First-principles data

La1 Ni1 O3 (Imma)
functional: r2SCAN
a-axis length: 5.381 Å
b-axis length: 7.574 Å
lattice parameter c: 5.454 Å
crystallographic density D_x: 7.339 g/cm^3
average nearest-neighbor distance: 2.026 Å
average distance from Ni to its 6 nearest neighbors: 1.922 Å
experiment: La1 Ni1 O3 (rhombohedral, R-3c): density 7.219 g/cm³

Cu2 La1 Lu1 O2 Se2 (P4mm), -1.6% uniaxial strain along [100]
functional: PBEsol+D3(BJ)
calculated minimum direct band gap: 0.925 eV

Ba1 Sn3 Te4 (Pm-3m)
functional: MS-PBEl
remark: doubtful: it includes the strain energy of another functional's geometry
heat of formation: -0.57 eV per atom

Be1 Cs4 Sb2 (R-3m)
functional: r2SCAN
average electron effective mass: 0.33 m_e

Ag3 K2 Na1 Sb2 (R-3m)
functional: HSE06
calculated minimum direct band gap: 1.530 eV

Ca1 Cd1 Ga1 Sr1 (F-43m)
functional: HSEsol
V/N: 27.9 Å³ per atom

ordered Cd0.5Hg0.5S0.25Te0.75 (P3m1)
functional: r2SCAN
V/N: 32.9 Å³ per atom

Ag1 Cu2 Ir2 (C2/m)
functional: PBEsol
remark: doubtful: it relaxed to a cell whose proportions differ from the given one's by over 8%
V/N: 13.6 Å³ per atom

Cu2 Mg1 Sc1 (Fm-3m)
functional: r2SCAN
V/N: 16.0 Å³ per atom

Bi1 La1 O6 Sr2 (R-3), on the lattice of Ca2LaBiO6
functional: HSE06
remark: without LO-TO splitting
highest-frequency Γ mode without LO–TO splitting: 708 cm^-1

In6 O12 W1 (R-3), -3.6% uniaxial strain along [0001]
functional: LDA
calculated band gap: 2.17 eV

Mg3 Pb1 S1 Se2 Te1 (Cm)
functional: r2SCAN
remark: doubtful
direction-averaged hole mass m_h (harmonic mean): 0.916 m_e

Ag1 In1 Mg1 Sn1 (Cm)
functional: HSE06
density of states within about 0.2 eV of the Fermi energy: 0.279 states/eV per atom
avg. Fermi velocity v_F: 7.064 10⁵ m/s

S4 Se2 Sn3 (P3m1)
functional: LDA
average electron effective mass: 0.37 m_e

Zn5S2SeTe2 (R3m)
functional: PET-OMat-S (machine-learned potential)
lowest ω_opt(Γ) (< 0 if imaginary): 32.68 cm^-1
average κ_L at 300 K: 5.541 W/(m K)
lattice thermal conductivity perpendicular to the c axis at 300 K: 6.303 W/(m K)
κ_ph ∥ c at 300 K: 4.016 W/(m K)
κ_l,avg (300 K, no isotope scattering): 5.695 W/(m K)

Au1 Cs2 I3 Rb2 (Cmmm)
functional: PBEsol
Hill shear modulus: 4.79 GPa
Hill-averaged Young's modulus: 12.44 GPa
highest zone-center phonon frequency of the computed cell: 79.90 cm^-1
Poisson's ratio (Voigt–Reuss–Hill average): 0.300
longitudinal wave speed c_L in a polycrystal: 1.993 km/s
transverse sound velocity v_t of the polycrystalline aggregate: 1.066 km/s

MgBeZn2O4 (P3m1)
functional: HSE06
calculated band gap: 3.60 eV

Ti6HfAl (P-6m2)
functional: HSE06
B_0: 121 GPa

ordered Cs0.5Na0.5MgSb0.25As0.75 (I4mm)
functional: PET-MAD-S 1.6 (machine-learned potential)
B_0: 22 GPa

Cu1 Rh1 Sc1 Zr1 (F-43m), +1.5% biaxial strain in the (001) plane
functional: BLYP
density of states within about 0.2 eV of the Fermi energy: 0.783 states/eV per atom
avg. Fermi velocity v_F: 3.723 10⁵ m/s

B20 NiSi (P213)
functional: LDA
V/N: 10.9 Å³ per atom
experiment: NiSi (Pnma): volume 12.09 Å³/atom (diffraction)

Ga1 Ge1 Na1 O4 (I-4)
functional: PBEsol
second-order elastic constant C13: 38.89 GPa
second-order elastic constant C33: 47.82 GPa
second-order elastic constant C44: 32.07 GPa
Poisson's ratio (Voigt–Reuss–Hill average): 0.291
longitudinal wave speed c_L in a polycrystal: 4.548 km/s
transverse sound velocity v_t of the polycrystalline aggregate: 2.467 km/s

Cu3 Ni2 Zr1 (P6/mmm)
functional: HSE06
V/N: 13.3 Å³ per atom

Al3 Ru1 Ta2 (R-3m)
functional: PET-OMAD-S (machine-learned potential)
heat of formation: -0.42 eV per atom

Al1 La1 Te2 (Pm), -3.6% uniaxial strain along [001], other dimensions held
functional: r2SCAN
lowest ω_opt(Γ) (< 0 if imaginary): 78.75 cm^-1

Be1 Ge2 P4 Pb1 (I-4), on the lattice of BeCdGe2P4
functional: r2SCAN
remark: without LO-TO splitting
highest-frequency Γ mode without LO–TO splitting: 536 cm^-1

ordered Ba1.5Sr0.5Zn0.5Cd0.5 (Amm2)
functional: r2SCAN
average distance from Sr to its 9 nearest neighbors: 3.835 Å

F7 K3 Mg2 (I4/mmm)
functional: HSE06
calculated band gap: 9.01 eV

Hf2 N2 S1 (Immm)
functional: mTASK
calculated minimum direct band gap: 2.983 eV

Li2 Pd3 Zn1 (P4/mmm)
functional: N12
density of states within about 0.2 eV of the Fermi energy: 0.198 states/eV per atom

Cd3HgS2Te2 (P3m1)
functional: LDA
B_0: 52 GPa

Na2GeMoN4 (I-4), +1.6% uniaxial strain along [001]
functional: PBEsol
lowest ω_opt(Γ) (< 0 if imaginary): 131.1 cm^-1
average high-frequency dielectric constant: 5.639
orientationally averaged refractive index in the long-wavelength limit: 2.375
refractive index difference n_e − n_o: 0.047